Calculated properties

When the yttrium zirconium boride YZrB$_{4}$ in Immm, #71 is calculated with SevenNet-0 (machine-learned potential), the Debye temperature derived from elastic moduli is 673.5 K.
We ran SevenNet-0 (machine-learned potential) on magnesium metastannate in C2/m, #12 and found that its average volume per atom is 12.8 Å³ per atom.
When a neutral Y-on-Ta antisite in M'-YTaO4 in P2/c (24-atom cell, from the pure elements) is calculated with PW91 (remark: doubtful: it includes the strain energy of another functional's geometry), the defect formation enthalpy ΔH$_{f}$ is 4.08 eV.
When the (11-20) surface of Zr2CN in R-3m (8.2 Å film) is calculated with PBE, the work function is 3.05 eV.
We ran HSE06@PBE on the (001) surface plane of Ruddlesden-Popper barium orthoplumbate in I4/mmm, #139 (13.4 Å thin film) and found that its calculated lowest direct band-gap energy E$_{dir}$ is 2.764 eV.
When a Ga-on-Si substitution (next to 4 Si) in ordered Si$_{0.5}$Ge$_{0.5}$ in P$\bar{3}$m1, #164 (doped at 1 in 16, biaxially strained by -1.2% in the (0001) plane) is calculated with PBEsol, the unit-cell parameter a is 3.869 angstrom, the lattice parameter c is 13.03 angstrom and the relative variation of the volume per atom is 0.543 %.
When the (10$\bar{1}$0) surface plane of scandium indium gallium oxide ScInGa$_{2}$O$_{6}$ in P$\bar{3}$m1, #164 (5.7 Å thin film) is calculated with PBE, the calculated bandgap is 2.12 eV.
When the (110) surface plane of β-cobalt metal (6.1 Å thin film) is calculated with PBEsol, the N(E) within ~0.2 eV of E$_{F}$ is 1.197 states/eV per atom, the spin polarization around the Fermi energy is -74.79 % and the largest on-site spin moment is 1.818 Bohr magnetons.
When a Ca-on-La substitution in intermetallic LaHg$_{2}$ in P6/mmm, #191 (doped at 1 in 12, biaxially strained by -3% in the (0001) plane) is calculated with PET-OMat-S (machine-learned potential), the substitution energy E$_{sub}$ is 0.12 eV.
We ran LDA on the (010) surface plane of marcasite-type nickel diarsenide (8.6 Å thin film) and found that its N(E) within ~0.2 eV of E$_{F}$ is 0.485 states/eV per atom.
We ran PBE on hexagonal close-packed zinc metal and found that its N(E) within ~0.4 eV of E$_{F}$ is 0.207 states/eV per atom.
When an In-on-W substitution in a sheet of WSeTe (1/12 substitution) is calculated with WC (remark: doubtful), the net μ$_{spin}$ per cell is 0.998 Bohr magnetons.
We ran PET-OMat-S (machine-learned potential) on V$_{2}$Mo$_{8}$Ge$_{3}$Si$_{3}$ in C2, #5 and found that its incompressibility is 216 GPa.
When a sheet of scandium sesquitelluride is calculated with PBEsol, the VBM depth below vacuum is 5.36 eV.
When a sheet of InS is calculated with RPBE, the VBM depth below vacuum is 6.29 eV.
We ran PBEsol on the yttrium scandium indium nitride YSc$_{3}$In$_{3}$N$_{7}$ in R3m, #160 and found that its ΔE$_{f}$ is -1.07 eV/atom.
We ran LDA on the (001) surface plane of B27 titanium monosilicide (9.8 Å thin film) and found that its calculated bandgap is 0.00 eV. In experiments on bulk TiSi (Pnma), the band gap is 0 eV (metallic, no gap).
When the (110) surface of half-Heusler TiPtGe in F-43m (8.3 Å film) is calculated with LDA, the ⟨d$_{NN}$⟩ is 2.481 angstrom, the z$_{max}$ − z$_{min}$ of the slab's atomic positions is 6.258 angstrom and the minimum distance between any two atoms is 2.453 angstrom.
We ran r2SCAN+D3(BJ) on AgP$_{2}$BiSe$_{6}$ in R$\bar{3}$, #148 and found that its unit-cell parameter a is 6.662 angstrom and its lattice parameter c is 39.96 angstrom. Experimentally, it has a = 6.644, c = 39.636 Å (powder X-ray diffraction).
When the (001) surface of C54 TiSi2 in Fddd (4.3 Å film) is calculated with PBEsol, the surface energy is 2.08 J m⁻².
When the (11$\bar{2}$0) surface plane of In$_{2}$GaSbAs$_{2}$ in P3m1, #156 (4.4 Å thin film) is calculated with PBE, the ⟨d$_{NN}$⟩ is 2.575 angstrom, the z$_{max}$ − z$_{min}$ of the slab's atomic positions is 2.848 angstrom and the minimum distance between any two atoms is 2.474 angstrom.
We ran PBEsol on VSiC$_{2}$ in P3m1, #156 and found that its ΔE$_{f}$ is 0.03 eV/atom.
We ran rev-vdW-DF2 on a sheet of boron monoarsenide in P6$_{3}$/mmc, #194 (2L) and found that its electron affinity (EA) is 4.83 eV.
When ordered InSb$_{0.5}$As$_{0.5}$ in P$\bar{4}$m2, #115 is calculated with optB88-vdW, the ΔH$_{mix}$ relative to InSb (F$\bar{4}$3m) and InAs (F$\bar{4}$3m) is 20.37 meV/atom.
We ran PBEsol on neutral antisite N on the Cl sublattice in H$_{12}$CrN$_{4}$Cl$_{2}$I in C2/m, #12 (40-atom cell, μ$_{i}$ = μ$_{i}$(pure element)) and found that its defect formation enthalpy ΔH$_{f}$ is 2.56 eV.
We ran PW91 on a Cl-on-Se substitution in HfSSe in P$\bar{6}$m2, #187 (1/8 substitution) (remark: doubtful) and found that its N(E) within ~0.4 eV of E$_{F}$ is 0.267 states/eV per atom.
When In$_{4}$Al$_{4}$AsP$_{3}$Sb$_{4}$ in R3m, #160 is calculated with SevenNet-l3i5+D3(BJ) (machine-learned potential), the average volume per atom is 27.8 Å³ per atom.
We ran r2SCAN on O substituting for N (next to 3 Si) in Sn3Si3N8 in P-6 (1 in 16) and found that its unit-cell parameter a is 8.268 angstrom, its lattice parameter c is 3.143 angstrom, its average distance from the dopant site to its 3 nearest neighbors is 1.810 angstrom and its relative variation of the volume per atom is 1.178 %.
We ran r2SCAN on the (110) surface plane of indium metal in Im$\bar{3}$m, #229 (7.9 Å thin film) and found that its surface energy is 0.31 J m⁻². Experiment gives In (I4/mmm) a mean surface energy of 0.63 J/m² (generally measured just below melting point).
When a Ge-on-N substitution (site 1 of 2) in scandium indium nitride Sc$_{2}$InN$_{3}$ in Immm, #71 (1/15 substitution) is calculated with r2SCAN+D3(BJ) (remark: doubtful: the k-points may have missed a band edge, or a crossing of bands), the calculated largest gap near E$_{F}$ is 0.319 eV.
We ran PBEsol on a neutral Pt vacancy defect in nickel platinum fluoride NiPtF$_{6}$ in R$\bar{3}$, #148 (calculated in a cell of 32 atoms) and found that its net μ$_{spin}$ per cell is 6 Bohr magnetons and its largest on-site spin moment is 1.636 Bohr magnetons.
We ran PBE on a Sn-on-In substitution in indium aluminum sulfide InAlS$_{3}$ in R32, #155 (1/6 substitution) and found that its unit-cell parameter a is 6.407 angstrom, its lattice parameter c is 17.14 angstrom, its average distance from the dopant site to its 6 nearest neighbors is 2.702 angstrom and its relative variation of the volume per atom is 0.893 %.